Calculated properties

Within DFT (LDA), ScInAl₂N₄ in C2/m, #12 (-0.8% biaxial strain in the (100) plane) is found to have a computed minimum vertical band gap of 1.963 eV.
scheelite-type ZrSiO₄ (at 5 GPa) was studied in DD-RSH-CAM, where its computed minimum vertical band gap equals 7.732 eV.
Within DFT (LDA), CaB₂ZrO₆ in R3̄c, #167 is found to have a computed minimum vertical band gap of 4.502 eV.
Within DFT-HSE06, Ti₄S₇O in P1, #1 is found to have a computed minimum vertical band gap of 0.948 eV.
Within MS0, SnSi3 in P-3m1 (+4.5% uniaxial strain along [0001]) is found to have a computed minimum vertical band gap of 0.912 eV.
Within DFT-HSE06, KBrCl₂ in R3̄m, #166 is found to have a computed minimum vertical band gap of 3.942 eV, a directionally averaged hole effective mass (harmonic mean) of 2.050 m_e, a single-crystal elastic constant C11 of 11.70 GPa, a single-crystal elastic constant C12 of 12.69 GPa, a single-crystal elastic constant C13 of 7.17 GPa and a single-crystal elastic constant C33 of 24.69 GPa.
CsRbSbF5 in Amm2 (+1.6% biaxial strain in the (100) plane, other dimensions held) was studied in N12, where its computed minimum vertical band gap equals 5.022 eV.
h-BN in P6₃/mmc, #194 (+1.5% uniaxial strain along [1-100], other dimensions held) was studied in GW (G0W0@r²SCAN), where its computed minimum vertical band gap equals 6.497 eV. In the lab, BN (hexagonal (layered), P63/mmc) shows a smallest direct gap of 6.42 eV (film, 300 K, photocurrent excitation spectroscopy).
Within HSE06+D3(BJ), BeTe in R3̄m, #166 is found to have a computed minimum vertical band gap of 3.512 eV. As measured, BeTe (F-43m) has a smallest direct gap of 4.1 eV (298 K).
Within DFT-HSE06, TiMnRhGe in F4̄3m, #216 (+0.8% biaxial strain in the (001) plane) is found to have a computed minimum vertical band gap of 1.442 eV, a strain-induced change in total energy of 2.217 meV/atom and an average of the two in-plane principal stresses (tension taken as positive) of 3.379 GPa.
Bi₄Se₃O₄ in Amm2, #38 was studied in HSE12+SOC, where its computed minimum vertical band gap equals 1.075 eV.
Within DFT-PBEsol, LiO in C2/m, #12 (at 1.5 GPa) is found to have a computed minimum vertical band gap of 2.857 eV. Experiment gives LiO (P63/mmc) at ambient pressure an optical gap of 3.0 eV (powder, 295 K, UV/Vis diffuse reflectance).
Within DFT-HSE06, In₂AlGaB₂N₆ in P1, #1 (at 4.5 GPa) is found to have a computed minimum vertical band gap of 3.292 eV.
Within vdW-DF3-opt1, SiSSe in C2/m, #12 (-4.5% biaxial strain in the (001) plane) (remark: doubtful: it relaxed to a cell whose proportions differ from the given one's by over 8%) is found to have a computed minimum vertical band gap of 2.023 eV.
Within DFT-HSE06, CuAl₂AsSe₂ in I4̄m2, #119 is found to have a computed minimum vertical band gap of 1.829 eV.
Within DFT-HSE06, high-pressure clinoenstatite (MgSiO₃) in C2/c, #15 (-2.25% biaxial strain in the (001) plane, other dimensions held) is found to have a computed minimum vertical band gap of 7.004 eV, a strain-induced change in total energy of 9.381 meV/atom and an average of the two in-plane principal stresses (tension taken as positive) of -6.991 GPa. Measurements on unstrained MgSiO3 (enstatite, Pbca) find a band gap of 8.8 eV (300 K, normal-incidence specular reflectance).